{"compound": "RbNaSb2S4", "space_group": "C2", "method": "HSE06", "theoretical band gap [eV]": 2.30}
{"compound": "cubic YZn₃", "space_group": "Pm3̄m, No. 221", "method": "r²SCAN", "theoretical band gap [eV]": 0.00}
{"compound": "rhombohedral Ba₃Lu₄O₉", "space_group": "R3, No. 146", "system": "uniaxial strain ε = -0.75% along [11̄00]", "method": "HSE06", "theoretical band gap [eV]": 5.02, "experiment": "unstrained Ba3Lu4O9 (R3): band gap 5.64 eV (powder, diffuse reflectance)"}
{"compound": "trigonal Ta₂Ru", "space_group": "P3̄m1, No. 164", "method": "HSE06", "theoretical band gap [eV]": 0.00}
{"compound": "rhombohedral silver aluminium sulfide (AgAlS₂)", "space_group": "R3̄m, No. 166", "method": "optB88-vdW", "theoretical band gap [eV]": 1.77, "experiment": "AgAlS2 (I-42d): band gap 3.13 eV (single crystal, room-temperature gap)"}
{"compound": "NbTi2AlB", "space_group": "P4/mmm", "system": "on the lattice of HfTi2AlB", "method": "r2SCAN+SOC", "theoretical band gap [eV]": 0.00}
{"compound": "PdO2F", "space_group": "C2221", "method": "PBEsol", "theoretical band gap [eV]": 0.00}
{"compound": "NaNiO2", "space_group": "P21/c", "system": "+1.5% shear strain between [100] and [010]", "method": "vdW-DF-C09", "theoretical band gap [eV]": 0.00}